1. CdBaAs [#36]: DFT (r2SCAN) theoretical energy gap 0.80 eV
2. ScBiO₃ [#161]: PBEsol, at 300 K with vibrations atomic volume at 300 K with phonon contributions (PBEsol) 13.61 Å³/atom; vs lab value: ScBiO3 (C2): volume 13.73 Å³/atom (diffraction)
3. MnAsO2(OH) [Cc]: BEEF-vdW volumetric mass density 3.76 g/cm^3
4. LiNbSe2 [P31m]: DFT (r2SCAN) magnetic moment 0.00 μ_B/atom
5. PdF₂ [#141]: hybrid DFT (HSE06) magnetic moment 0.00 μ_B/atom
6. BiPbAc₂Sb₃ [#115]: r²SCAN+rVV10 magnetic moment 0.00 μ_B/atom
7. InLiI₄ [#5]: DFT-PBE theoretical min. direct gap 2.67 eV
8. VRuO₅ [#63]: r²SCAN+U magnetic moment 0.00 μ_B/atom